First-principles data

Formula & Symmetry & Case & Method & Remark & Result & lab value \\
\hline
α-Mg$_{3}$Sb$_{2}$ & - & $\mathrm{Li_{i}}^{0}$, 45-atom host supercell & RPBE+D4 & - & calculated gap between filled and empty levels 0.000 eV & - \\
(11-20) GaAlPSb surface & P3m1 & 6.1 Å thick layer & DFT-r2SCAN & doubtful: it includes the strain energy of another functional's geometry & surface energy 0.57 J/m² & - \\
CuPt-ordered GaInAs2 & R3m & (11-20) surface, 8.3 Å film & DFT-r2SCAN & - & electron affinity 3.84 eV & - \\
CdZn$_{4}$Se$_{5}$ & Cm & $\mathrm{V_{Se}}^{0}$ (site 3 of 5), 30-atom host supercell & DFT-PBEsol & - & mean outward shift of the defect site's first shell of neighbours -0.281 Å; largest shift of a host atom 0.650 Å & - \\
Y2TaNbO8 & C2 & neutral O vacancy (site 2 of 4), 24-atom cell, from the pure elements & SevenNet-l3i5 (machine-learned potential) & - & formation energy 6.33 eV & - \\
MnRuP$_{2}$ & P2$_{1}$/m & - & PET-OMat-S (machine-learned potential) & - & formation energy -0.61 eV per atom & - \\
Al$_{4}$BAs$_{5}$ & Cm & $\mathrm{V_{As}}^{0}$ (site 3 of 5), supercell size: 30 atoms, reference: pure elements & DFT-PBEsol & doubtful: it includes the strain energy of another functional's geometry & formation energy 3.36 eV & - \\
Al$_{2}$PAs & P3m1 & $\mathrm{Ge_{Al}}$ (site 3 of 6), 1 out of 24 & DFT-r2SCAN & doubtful: the moment doesn't fit the electron count, so bands are partly filled on this k-mesh & calculated widest gap near the Fermi level 0.782 eV; calculated gap between filled and empty levels 0.000 eV & - \\
InAs & - & (110)-oriented film, about 9 Å thick, with phosphorus in place of the outermost arsenic & HSE06@PBE & - & electron affinity 4.04 eV & - \\
InGaAl₂Sb₄ & P1 & cadmium substitutional on indium (Cd_In), 1-in-4 replacement & DFT-PBEsol & - & lattice constant a 4.382 Å; lattice constant b 7.628 Å; lattice constant c 7.667 Å; mean distance from the doped site to its 4 nearest neighbours 2.759 Å; change in volume per atom -0.401 % & - \\
Hf$_{5}$Al$_{2}$C$_{3}$ & R-3m & $\mathrm{Ta_{Hf}}$ (site 1 of 3), Ta doping level: 20% & DFT-PBE & - & density of states within about 0.4 eV of the Fermi level 0.310 states/eV per atom & - \\
HfO2 & P42/nmc & - & MACE-MPA-0 (machine-learned potential) & - & volume 11.3 Å³ per atom & HfO2 (P21/c): volume = 11.53 Å³/atom (diffraction) \\
(11-20) TiTaCN surface & R3m & 7.7 Å thick layer & DFT-r2SCAN & - & density of states within about 0.2 eV of the Fermi level 0.363 states/eV per atom & - \\
(110) Fe$_{2}$CoNiB$_{2}$ surface & Fmm2 & 7.0 Å thick layer & DFT (LDA) & doubtful & net magnetic moment 0.75 μB per atom & - \\
(11-20) 2H-AlP surface & - & 9.6 Å thick layer & HSE06@PBE & - & calculated band gap 2.62 eV & bulk AlP (zincblende, F-43m): band gap = 2.43 eV (300 K, indirect) \\
(010) Ti$_{2}$BC surface & P2$_{1}$/m & 9.1 Å thick layer & DFT-PBEsol & - & surface energy 3.69 J/m² & - \\
TlBiTe$_{2}$ & - & (11-20)-oriented film, about 11 Å thick, with lutetium in place of the outermost bismuth & r2SCAN+rVV10 & - & ionization potential 4.64 eV & - \\
ZrWAlC & P-6m2 & $\mathrm{Ta_{Zr}}$, 1 out of 8 & LAK & - & density of states within about 0.4 eV of the Fermi level 0.464 states/eV per atom & - \\
Sn$_{4}$SiGe$_{3}$O$_{16}$ & Pmm2 & - & MACE-MPA-0+D3(BJ) (machine-learned potential) & - & shear modulus (Hill average) 92.67 GPa; Young's modulus (Hill average) 240.6 GPa; highest zone-centre vibration of the computed cell 806.2 cm⁻¹; energy of mixing from SnGeO4 and SnSiO4 in the I41md structure 3.182 meV/atom & - \\
HfPtSe$_{4}$ & C2/m & - & HSE06@PBE & - & calculated band gap 0.67 eV & - \\
PdCoOSe & R3m & (11-20) surface, 7.9 Å film & DFT-PBE & - & surface energy 0.41 J/m² & - \\
(11-20) CsICl$_{2}$ surface & R-3m & 12.0 Å thick layer & PBE+D3 & - & ionization potential 5.71 eV & - \\
Zr$_{4}$Ti$_{4}$N$_{5}$ & P-4m2 & $\mathrm{Pb_{Ti}}$ (site 1 of 2), 1 out of 8 & DFT-r2SCAN & - & substitution energy 2.20 eV & - \\
4H-Ag & P6$_{3}$/mmc & - & PET-OMAD-S (machine-learned potential) & - & volume 16.6 Å³ per atom & volume = 18.04 Å³/atom (diffraction) \\
(010) Y$_{3}$AlO$_{6}$ surface & Cm & 6.9 Å thick layer & revPBE & - & ionization potential 4.51 eV & - \\
1T-SnSe2 & P-3m1 & sheet, 2 layers & PBE+D3 & - & electron affinity 5.29 eV & SnSe2 (P-3m1): electron affinity = 5.18 eV (n-type) \\
fluorite CdF2 & Fm-3m & - & r2SCAN+rVV10 & - & calculated widest gap near the Fermi level 3.480 eV; calculated gap between filled and empty levels 3.480 eV & band gap = 8.0 eV (approximate value) \\
GaAlSb$_{2}$ & P3m1 & - & DFT-PBEsol & - & lattice constant a 4.328 Å; lattice constant c 7.135 Å; density 4.880 g/cm³; mean distance to the nearest neighbour 2.655 Å; mean distance from Sb to its 4 nearest neighbours 2.659 Å & - \\
TiO$_{2}$ & I4$_{1}$/amd & $\mathrm{Al_{Ti}}$, +2.4% biaxial strain in the (001) plane, 1/8 doping & DFT-PBEsol & - & lattice constant a 6.042 Å; lattice constant c 7.912 Å; mean distance from the doped site to its 4 nearest neighbours 1.762 Å; change in volume per atom -1.412 % & - \\
MgTiB4 & Immm & - & PET-MAD-S 1.6 (machine-learned potential) & - & transverse speed of sound in a polycrystal 6.521 km/s; elastic Debye temperature 1024 K & - \\
(11-20) Al$_{5}$PAs$_{4}$ surface & R3m & 4.0 Å thick layer & WC & - & ionization potential 5.72 eV & - \\
(100) Ga$_{5}$P$_{4}$Sb surface & I-4m2 & 7.9 Å thick layer & DFT-PBEsol & - & surface energy 0.74 J/m² & - \\